Calculated properties

| compound | symmetry | system | theory | remark | result | measured |
|---|---|---|---|---|---|---|
| Bi3InS2SeTe3 | Imm2 | - | SOGGA | - | electronic density of states near the Fermi level (within about 0.4 eV) 0.501 states/eV per atom | - |
| Co3GaZr8 | P422 | - | r2SCAN | - | density 7.195 g/cm^3; mean nearest-neighbour (NN) spacing 2.697 Å; lattice parameter along the a axis 6.464 Å; c lattice constant 5.392 Å; mean bond length at the Co site for 10-fold coordination 2.732 Å; mean bond length at the Ga site for 10-fold coordination 2.799 Å | - |
| CuCo4 | I4/mmm | neutral Cu vacancy, 25-atom simulation cell | r2SCAN | - | electronic density of states near the Fermi level (within about 0.4 eV) 0.763 states/eV per atom; spin polarisation of the electronic states near the Fermi level -65.54 %; total spin magnetic moment of the cell 36.87 μ_B; maximum local spin moment 1.953 μ_B | - |
| ordered GaP0.625As0.375 | R3m | neutral Ga antisite on the P site (site 2 of 5), 48-atom simulation cell | PBEsol | doubtful: the moment doesn't fit the electron count, so bands are partly filled on this k-mesh | total spin magnetic moment of the cell 0.875 μ_B; maximum local spin moment 0.112 μ_B | - |
| (110)-oriented SnCaSr surface | F-43m | 16.3-Å-thick slab | PET-OMAD-S (machine-learned potential) | - | surface energy σ 0.55 J/m² | - |
| potassium μ-oxo-bis(pentachlororuthenate(IV)) | I4/mmm | Se atom occupying a Cl lattice site (1-fold site), on 1 of 20 sublattice sites | BEEF-vdW | doubtful: it includes the strain energy of another functional's geometry | substitution energy E_sub 2.11 eV | - |
| scheelite-type calcium molybdate | - | Sr atom occupying a Ca lattice site, 10% Sr substitution | HSE06 | - | calculated width of the largest electronic gap close to EF 5.098 eV; calculated HOMO-LUMO gap 5.098 eV | undoped CaMoO4 (tetragonal scheelite, I41/a): band gap = 3.79 eV (powder, UV-vis diffuse reflectance) |
| Rh2Cr | - | (10-10)-oriented film, thickness of about 12 Å, with substitution of the outermost Rh by Ru | PBEsol | - | electronic density of states near the Fermi level (within about 0.2 eV) 1.171 states/eV per atom; spin polarisation of the electronic states near the Fermi level 5.90 %; maximum local spin moment 2.228 μ_B | - |
| TaRu3Si2 | P4/mmm | - | PBEsol | doubtful: the average over energy may be far from the value at the Fermi level itself, and can even change the other way | electronic density of states near the Fermi level (within about 0.4 eV) 0.526 states/eV per atom | - |
| AcBeGeH | P3m1 | neutral Ge vacancy, 36-atom simulation cell | HSE06 | - | calculated width of the largest electronic gap close to EF 0.650 eV; calculated HOMO-LUMO gap 0.000 eV | - |
| LaSr2Te3 | P-3m1 | - | PBEsol | - | B0 43 GPa | - |
| Bi2SnY4 | I-42d | neutral Y interstitial, 28-atom simulation cell | PBEsol | - | electronic density of states near the Fermi level (within about 0.4 eV) 0.845 states/eV per atom | - |
| Ag2CaS2 | P-3m1 | Hg atom occupying an Ag lattice site, on 1 of 18 sublattice sites | SCAN+rVV10 | - | total spin magnetic moment of the cell 0.925 μ_B; maximum local spin moment 0.206 μ_B | - |
| Zn3Se2Te | F222 | - | PET-MAD-S 1.6 (machine-learned potential) | - | Hill shear modulus 28.29 GPa; Young's modulus (Voigt–Reuss–Hill average) 72.47 GPa; c11 99.31 GPa; c12 23.27 GPa; c13 42.93 GPa; c33 78.76 GPa | - |
| (11-20)-oriented MoNb2ZrN4 surface | P3m1 | 4.5-Å-thick slab | PET-MAD-S 1.6 (machine-learned potential) | - | surface energy σ 2.26 J/m² | - |
| (010)-oriented ordered InP0.5Sb0.5 surface | P2_1/m | 11.0-Å-thick slab | MS0 | - | electronic density of states near the Fermi level (within about 0.2 eV) 0.388 states/eV per atom | - |
| Cu2ZnGeTe4 | I-4 | - | PBEsol | - | E_f -0.14 eV per atom | - |
| (111)-oriented MoNb surface | Fd-3m | 11.1-Å-thick slab | optPBE-vdW | - | calculated electronic band gap 0.00 eV | - |
| (010)-oriented MoNbTaP3 surface | Cm | 9.8-Å-thick slab | r²SCAN+SOC | doubtful: it includes the strain energy of another functional's geometry | surface energy σ 2.54 J/m² | - |
| WTiCN | P3 | vanadium atom occupying a Ti lattice site (site 3 of 3), on 1 of 9 sublattice sites | HSE06 | - | electronic density of states near the Fermi level (within about 0.4 eV) 0.260 states/eV per atom | - |
| (100)-oriented PtPdCaGe2 surface | I-4m2 | 4.3-Å-thick slab | PBEsol | - | surface energy σ 1.02 J/m² | - |
| CuAgO2 | P6_3/mmc | Cd atom occupying a Cu lattice site, on 1 of 8 sublattice sites | HISS | - | electronic density of states near the Fermi level (within about 0.4 eV) 0.056 states/eV per atom; spin polarisation of the electronic states near the Fermi level -81.72 %; total spin magnetic moment of the cell 15 μ_B; maximum local spin moment 1.114 μ_B | - |
| (10-10)-oriented ZnCuRh2Sc4 surface | R-3m | 6.6-Å-thick slab | SG4 | - | electronic density of states near the Fermi level (within about 0.2 eV) 0.800 states/eV per atom | - |
| Ca5Ag | C2/m | - | PBEsol+D3 | - | electronic density of states near the Fermi level (within about 0.2 eV) 1.101 states/eV per atom | - |
| (001)-oriented ordered Mg0.5Hg0.5O surface | C2/c | 5.3-Å-thick slab | HISS | - | ionization potential 7.18 eV | - |
| BiSnGa | Cm | - | PBEsol | doubtful: the k-mesh, or the interpolation on it, may be too coarse | V/N 25.0 Å^3/atom | - |
| SnGe2Si2 | Imm2 | neutral Ge interstitial, 30-atom cell | HSE06 | - | calculated HOMO-LUMO gap 0.000 eV | - |
| (110)-oriented SiN2 surface | Pa-3 | 7.9-Å-thick slab | WC | - | calculated direct gap Eg,dir 0.827 eV | - |
| SnHfS3Te | Cm | neutral Hf vacancy (5-fold site), relative to the pure elements, supercell of 24 atoms | HSE06+D3(BJ) | doubtful: it includes the strain energy of another functional's geometry | ΔEf 6.76 eV | - |
| AuPtSc | I4mm | - | HSE06 | - | E_f -1.02 eV per atom | - |
| Sn2Pd4Ca | I4/mcm | - | r2SCAN | - | lattice parameter along the a axis 7.955 Å; c lattice constant 8.661 Å; density 8.523 g/cm^3; mean nearest-neighbour (NN) spacing 2.732 Å; minimum nearest-neighbour distance 2.665 Å | - |
| SnCdAg2S2Se2 | Fmm2 | As atom occupying a S lattice site, on 1 of 8 sublattice sites | PBEsol | - | substitution energy E_sub 1.34 eV | - |